{"formula": "NbCr2Rh3", "sg": "Pmma, no. 51", "xc": "GGA-PBE", "a [angstrom]": 13.27, "unit cell dimension b [angstrom]": 2.759, "unit-cell parameter c [angstrom]": 4.704}
{"formula": "TaCo2", "sg": "I41/amd, no. 141", "xc": "GGA-PBEsol", "a [angstrom]": 3.597, "unit-cell parameter c [angstrom]": 22.76, "mass density [g/cc]": 13.48, "average nearest-neighbor distance ⟨dNN⟩ [angstrom]": 2.503, "lab value": "TaCo2 (α, MgZn2 type, P63/mmc): density 12.73 g/cm³ (X-ray density, X-ray diffraction)"}
{"formula": "LaPt4CuGa2", "sg": "C2/m", "case": "-0.75% biaxial strain in the (001) plane", "xc": "r²SCAN", "a [angstrom]": 7.319, "unit cell dimension b [angstrom]": 4.222, "unit-cell parameter c [angstrom]": 9.304, "mass density [g/cc]": 13.44, "average nearest-neighbor distance ⟨dNN⟩ [angstrom]": 2.621, "d_min(La–first shell) [angstrom]": 3.114}
{"formula": "ordered In0.25Ga0.75Sb0.75As0.25", "sg": "R3m, no. 160", "case": "uniaxial strain ∥ [11-20]: -2%", "xc": "r²SCAN", "a [angstrom]": 4.334, "unit-cell parameter c [angstrom]": 42.54, "mass density [g/cc]": 5.576, "average nearest-neighbor distance ⟨dNN⟩ [angstrom]": 2.592, "d_min(Ga–first shell) [angstrom]": 2.455, "first-shell Ga bond distance (max.) [angstrom]": 2.654}
{"formula": "PdNi3", "sg": "Imm2, no. 44", "case": "NSP calculation", "xc": "GGA-PBEsol", "a [angstrom]": 2.591, "unit cell dimension b [angstrom]": 8.283, "unit-cell parameter c [angstrom]": 4.297, "mass density [g/cc]": 10.17, "average nearest-neighbor distance ⟨dNN⟩ [angstrom]": 2.472}
{"formula": "C7H7N5O2S", "sg": "P-1, no. 2", "xc": "r2SCAN+D3(BJ)", "a [angstrom]": 6.819, "unit cell dimension b [angstrom]": 7.107, "unit-cell parameter c [angstrom]": 10.16, "mass density [g/cc]": 1.642, "average nearest-neighbor distance ⟨dNN⟩ [angstrom]": 1.168, "d_min(H–first shell) [angstrom]": 1.010, "lab value": "a = 7.04, b = 7.171, c = 10.367 Å (single crystal, 296 K, single-crystal X-ray diffraction, on the paper's own axes)"}
{"formula": "Ta3Mo5", "sg": "Imm2, no. 44", "case": "(100)-plane biaxial strain: -1%", "xc": "r²SCAN", "a [angstrom]": 3.227, "unit cell dimension b [angstrom]": 4.477, "unit-cell parameter c [angstrom]": 17.98, "mass density [g/cc]": 13.08, "average nearest-neighbor distance ⟨dNN⟩ [angstrom]": 2.728, "d_min(Ta–first shell) [angstrom]": 2.713}
{"formula": "Co2N", "sg": "P42/mnm", "xc": "r²SCAN", "a [angstrom]": 4.404, "unit-cell parameter c [angstrom]": 2.799, "mass density [g/cc]": 8.066, "average nearest-neighbor distance ⟨dNN⟩ [angstrom]": 1.858, "lab value": "Co2N (Pnnm): density 7.66 g/cm³ (X-ray density)"}
{"formula": "α-molybdic anhydride", "sg": "Pnma, no. 62", "xc": "r2SCAN+rVV10", "a [angstrom]": 13.68, "unit cell dimension b [angstrom]": 3.687, "unit-cell parameter c [angstrom]": 3.903, "mass density [g/cc]": 4.856, "average nearest-neighbor distance ⟨dNN⟩ [angstrom]": 1.760, "d_min(O–first shell) [angstrom]": 1.674, "lab value": "a = 3.97, b = 13.86, c = 3.71 Å (orthorhombic alpha, Pbnm setting, X-ray diffraction, on the paper's own axes), density 4.696 g/cm³ (299 K)"}
{"formula": "ordered Mo0.5W0.5S1.75Te0.25", "sg": "P3m1, no. 156", "case": "uniaxial strain ∥ [11-20]: +1.6%", "xc": "HSE06+D3", "a [angstrom]": 3.183, "unit-cell parameter c [angstrom]": 25.43, "mass density [g/cc]": 6.717, "average nearest-neighbor distance ⟨dNN⟩ [angstrom]": 2.411, "d_min(Mo–first shell) [angstrom]": 2.371, "first-shell Mo bond distance (max.) [angstrom]": 2.676}
{"formula": "BaPdSn2", "sg": "Cmcm, no. 63", "xc": "r²SCAN", "a [angstrom]": 4.463, "unit cell dimension b [angstrom]": 12.88, "unit-cell parameter c [angstrom]": 7.744, "mass density [g/cc]": 7.183, "average nearest-neighbor distance ⟨dNN⟩ [angstrom]": 2.958, "closest interatomic contact involving palladium [angstrom]": 2.777}
{"formula": "In7P6Sb", "sg": "R3m, no. 160", "xc": "r²SCAN", "a [angstrom]": 4.237, "unit-cell parameter c [angstrom]": 72.91, "mass density [g/cc]": 4.884, "average nearest-neighbor distance ⟨dNN⟩ [angstrom]": 2.572}
{"formula": "ZrPo", "sg": "P63/mmc", "xc": "r²SCAN", "a [angstrom]": 3.834, "unit-cell parameter c [angstrom]": 8.216, "mass density [g/cc]": 9.531, "average nearest-neighbor distance ⟨dNN⟩ [angstrom]": 3.020, "d_min(Zr–first shell) [angstrom]": 3.020, "first-shell Zr bond distance (max.) [angstrom]": 3.020, "lab value": "a = 4.031, c = 6.907 Å"}
{"formula": "K2AuCuSe2", "sg": "C2/m, no. 12", "case": "(010)-plane biaxial strain: +1.5%", "xc": "HSE", "a [angstrom]": 15.24, "unit cell dimension b [angstrom]": 4.866, "unit-cell parameter c [angstrom]": 5.359, "mass density [g/cc]": 4.150, "average nearest-neighbor distance ⟨dNN⟩ [angstrom]": 2.690, "d_min(K–first shell) [angstrom]": 3.401}
{"formula": "Zr2MnIr2CuAl2", "sg": "Fmm2, no. 42", "xc": "r²SCAN", "a [angstrom]": 8.714, "unit cell dimension b [angstrom]": 8.795, "unit-cell parameter c [angstrom]": 12.66, "mass density [g/cc]": 10.12, "average nearest-neighbor distance ⟨dNN⟩ [angstrom]": 2.653, "d_min(Ir–first shell) [angstrom]": 2.644}
{"formula": "WOBr4 (tungsten tetrabromide oxide)", "sg": "I4, no. 79", "xc": "r2SCAN+rVV10", "a [angstrom]": 9.049, "unit-cell parameter c [angstrom]": 3.840, "mass density [g/cc]": 5.486, "average nearest-neighbor distance ⟨dNN⟩ [angstrom]": 2.232, "lab value": "a = 8.96, c = 3.93 Å"}